1. triclinic Cd2CoC10N4O8H14Cl4 (space group No. 2): BEEF-vdW largest spin moment on one atom 2.632 μB
2. trigonal CrNb3C2N2 (space group No. 156): r2SCAN+rVV10 energy of formation -0.7 eV per atom
3. tetragonal In4Ga3AlAs8 (space group No. 115), +3% uniaxial strain along [110]: HSE calculated smallest direct gap 0.722 eV, energy relative to the unstrained cell 4.715 meV/atom, uniaxial stress, positive in tension 2.082 GPa
4. V4Pd (space group Fmmm), at 8 GPa: r²SCAN lattice constant a 3.056 Å, lattice constant b 4.228 Å, lattice constant c 20.23 Å, density 7.883 g/cm³, mean distance to the nearest neighbour 2.495 Å, shortest distance from V to its first shell of neighbours 2.467 Å
5. tetragonal CoTi3Cu4 (space group No. 99): GGA-PBEsol volume 13 Å³ per atom
6. Ca2CdSb2 (space group Cmc21): WC volume 28 Å³ per atom [expt.: Ca2CdSb2 (Pnma): volume = 29.25 Å³/atom (120 K, diffraction)]
7. tetragonal Sr2Pd4ZnSi3 (space group No. 115): HSE12s volume 19 Å³ per atom
8. Fe4CoAl5 (space group P4/mmm): PBEsol+DMFT largest lasting moment of a d shell in the paramagnet 0.595 μB, largest instantaneous moment of a d shell 1.730 μB, mass enhancement of the quasiparticles 1.699
9. tetragonal IrCuZnGa (space group No. 119), +2.4% biaxial strain in the (001) plane, other dimensions held: GGA-PBEsol density of states within about 0.2 eV of the Fermi level 0.334 states/eV per atom, mean Fermi velocity 6.981 10⁵ m/s, energy relative to the unstrained cell 16.73 meV/atom, mean in-plane stress, positive in tension 8.246 GPa
10. HgCd3Se2Te2 (space group R3m), -2% biaxial strain in the (10-10) plane: SOGGA volume 30 Å³ per atom
11. trigonal Zn2Hg4SSe5 (space group No. 156): r²SCAN volume 27 Å³ per atom
12. Pd2NiSb4 (space group R-3m): HSE density of states within about 0.2 eV of the Fermi level 0.430 states/eV per atom